We ran B3LYP on AlVTe2O8 [P21/c] and found that its energy of formation is -1.94 eV per atom.
We ran r2SCAN+rVV10 on NbMn2 [P63/mmc] and found that its spin moment of Nb is 0.00 μB and its spin moment of Mn is 2.91 μB.
When green phase BaEr2CuO5 is calculated with DFT (PBEsol), the volume is 13.1 Å³ per atom. Experiment gives BaEr2CuO5 (Pnma) a volume of 13.40 Å³/atom (diffraction).
When CsCl-type CsI [Pm-3m] is calculated with DFT-LDA, the energy of formation is -1.59 eV per atom. When CsI (Pm-3m) is measured, the formation enthalpy is -83.9 kcal/mol, or -1.82 eV/atom (298 K).
We ran HSE06+D3 on rutile-type NiF2 (remark: D3 may have made this false) and found that its lattice constant a is 4.648 Å and its lattice constant c is 3.072 Å. Measurements on NiF2 (P42/mnm) find a = 4.65, c = 3.083 Å (rutile).
When tetragonal BaO2 [I4/mmm] is calculated with BLYP, the lattice constant a is 3.893 Å and the lattice constant c is 7.046 Å. In the lab, it shows a = 5.384 Å (CaC2 type, larger face-centred tetragonal cell).
When fluorite-type SrCl2 [Fm-3m] is calculated with optB86b-vdW, the TO phonon at Γ is 144 cm⁻¹. Experimentally, it has a zone-centre TO phonon of 147 cm⁻¹ (fluorite).
When 1T-PdTe2 is calculated with r2SCAN meta-GGA, the lattice constant a is 4.070 Å and the lattice constant c is 5.238 Å. Experiment gives it a = 4.035, c = 5.129 Å (Cd(OH)2 (C6) type, single crystal, X-ray diffraction).
We ran HSE06 hybrid DFT on FePS3 [C2/m] and found that its energy of formation is -0.55 eV per atom.
We ran PBE0 on Heusler Co2TiSn and found that its net moment is 0.50 μB per atom. When Co2TiSn (Fm-3m) is measured, the saturation moment per atom is 0.49 μB.
We ran optB86b-vdW on FeGa3 [P42/mnm] and found that its lattice constant a is 6.226 Å and its lattice constant c is 6.527 Å. In the lab, FeGa3 (P42/mnm) shows a = 6.253, c = 6.546 Å (1.5 K, neutron powder diffraction).
We ran r2SCAN+D3 on δ-CsPbI3 and found that its lattice constant a is 10.519 Å, its lattice constant b is 4.807 Å and its lattice constant c is 17.833 Å. As measured, it has a = 10.434, b = 4.79, c = 17.761 Å (293 K, diffraction, on the paper's own axes).
We ran BLYP on huntite-type GdFe3(BO3)4 and found that its bulk modulus is 146 GPa.
We ran HSE06+D3 on C14 Laves phase TiCr2 and found that its lattice constant a is 4.825 Å and its lattice constant c is 7.621 Å. As measured, it has a = 4.931, c = 7.961 Å (β, C14, MgZn2 type).
We ran r2SCAN0 on Ag3VO4 [C2/c] and found that its lattice constant a is 10.366 Å, its lattice constant b is 4.964 Å, its lattice constant c is 10.238 Å and its cell angle β is 116.78 degrees. In the lab, Ag3VO4 (C2/c) shows a = 10.176, b = 4.978, c = 10.214 Å (single crystal, 100 K, single-crystal X-ray diffraction, on the paper's own axes).
When alpha-KHF2 [I4/mcm] is calculated with MS2, the lattice constant a is 5.635 Å and the lattice constant c is 6.782 Å. Measurements on it find a = 5.668, c = 6.801 Å (X-ray diffraction).